Computed values

| compound | symmetry | system | method | ΔHf [eV/atom] | expt. |
|---|---|---|---|---|---|
| Ga₃Rh | P4₂/mnm | - | DFT-r2SCAN | -0.43 | formation enthalpy -179.6 kJ/mol (powder, high-temperature direct synthesis calorimetry) |
| holmium(III) oxide | P-3m1 | - | DFT-r2SCAN | -3.90 | Ho2O3 (Ia-3): formation enthalpy -1881 kJ/mol (powder, 298 K, combustion calorimetry) |
| Al₂Ir₃Mg | Cmmm | - | DFT-r2SCAN | -0.89 | - |
| RaBaZnN2 | P4/mmm | - | r²SCAN+rVV10 | -0.57 | - |
| tungsten diselenide | P6₃/mmc | - | HSE06+D3 | -0.64 | formation enthalpy -185.3 kJ/mol (298 K) |
| PdRhTi₄ | Cmmm | - | DFT-r2SCAN | -0.55 | - |
| GaGe₃Te | R-3m | - | r²SCAN+D4 | -0.16 | - |
| CMo₂Si₂Y | P4/mmm | - | DFT-r2SCAN | -0.47 | - |
| F₆GeIn₂ | P-3m1 | - | DFT-r2SCAN | -2.33 | - |
| h-BN-type zinc(II) oxide | - | - | DFT-r2SCAN | -1.58 | ZnO (zincite, P63mc): formation enthalpy -348.3 kJ/mol (298 K) |
| C₂NTh₃ | P-3m1 | - | DFT-r2SCAN | -0.88 | - |
| YScAl2 | Fm-3m | - | DFT-r2SCAN | -0.43 | - |
| Ti2WC2N | P-3m1 | - | DFT-r2SCAN | -0.98 | - |
| stibnite (antimony sulfide) | - | no spin | r²SCAN+rVV10 | -0.32 | Sb2S3 (Pnma): formation enthalpy -36 kcal/mol, or -0.312 eV/atom (298 K) |
| BSc₂ | Pnma | - | DFT-r2SCAN | -0.16 | - |
| Sr3WP4 | I-43m | - | DFT-PBE | -0.74 | - |
| C15 LaPt₂ | - | - | r²SCAN+rVV10 | -1.15 | - |
| HNa₂SbSr | Pmma | - | r²SCAN+rVV10 | -0.70 | - |
| Cl₄NbORb | C2 | - | HSE06+D3 | -1.97 | - |
| Cl₂SiY₂ | P-3m1 | - | r²SCAN+rVV10 | -1.87 | - |
| BiInSe2I | R3m | - | r²SCAN+rVV10 | -0.54 | - |
| InS₂Ta | P-6m2 | - | DFT-r2SCAN | -0.97 | - |
| Au₂S₈Zn₇ | F-43m | - | DFT-r2SCAN | -0.62 | - |
| AgAuZn₂ | Fm-3m | - | DFT-r2SCAN | -0.15 | - |